DFT results

When V$_{2}$CaAs$_{2}$(11$\bar{2}$0) surface (P$\bar{3}$m1, No. 164) (3.9 Å film) is calculated with GGA-PBEsol, the VBM depth below vacuum is 4.18 eV.

We ran r²SCAN+D4 on BiSb$_{3}$Se$_{2}$Te$_{4}$(010) surface (Cm, No. 8) (6.3 Å film) and found that its VBM depth below vacuum is 4.83 eV.

When Hg$_{3}$Cd$_{2}$Se$_{2}$Te$_{3}$(010) surface (Cm, No. 8) (6.9 Å film) is calculated with GGA-PBE, the VBM depth below vacuum is 5.21 eV.

When the (0001) surface of β-Ge3N4 (P63/m) (7.7 Å film) is calculated with GGA-PBEsol, the VBM depth below vacuum is 5.99 eV.

When In$_{5}$P$_{3}$As$_{2}$(11$\bar{2}$0) surface (R3m, No. 160) (6.4 Å film) is calculated with GGA-PBE, the VBM depth below vacuum is 5.09 eV.

We ran GGA-PBE on CdPbTe$_{2}$(11$\bar{2}$0) surface (R$\bar{3}$m, No. 166) (6.7 Å film) and found that its VBM depth below vacuum is 4.62 eV.

We ran LDA on the (11-20) surface of In2AlSb3 (P3m1) (6.8 Å film) and found that its VBM depth below vacuum is 4.80 eV.

When a 2D form of Sb$_{2}$Se$_{2}$Te (R3m, No. 160) (1 layer) is calculated with rev-vdW-DF2 (remark: doubtful), the VBM depth below vacuum is 5.70 eV.

We ran LDA on a sheet of 3R-MoS2 (R3m) (2 layers) (remark: doubtful) and found that its VBM depth below vacuum is 5.64 eV. Experimentally, MoS2 (2H monolayer, P63/mmc) has an ionisation energy of 6.02 eV (monolayer, UPS).

We ran LDA on CsI$_{3}$(010) surface (Pnma, No. 62) (6.8 Å film) and found that its VBM depth below vacuum is 5.99 eV.

We ran GGA-PBE on a sheet of SnSb2Se2Te2 (remark: doubtful) and found that its VBM depth below vacuum is 5.10 eV.

When a 2D form of orthorhombic GeS (Pnma, No. 62) (2 layers) is calculated with rev-vdW-DF2, the VBM depth below vacuum is 5.10 eV. In the lab, GeS (orthorhombic (GeS-type, Pnma)) shows an ionisation energy of 5.7 eV (photoemission).

We ran GGA-PBE on the (010) surface of ZrHf3O8 (Cmmm) (6.9 Å film) and found that its VBM depth below vacuum is 7.46 eV.

We ran GGA-PBE on HgCdSeTe(11$\bar{2}$0) surface (R3m, No. 160) (9.1 Å film) and found that its VBM depth below vacuum is 5.31 eV.

We ran r²SCAN on NiMg$_{3}$C$_{4}$(010) surface (Immm, No. 71) (8.6 Å film) and found that its VBM depth below vacuum is 3.91 eV.

We ran r²SCAN on a (110) film of CuZnO2 (about 8 Å thick ({110} on the underlying tetragonal axes), with Ge for the outermost Cu) and found that its VBM depth below vacuum is 5.61 eV.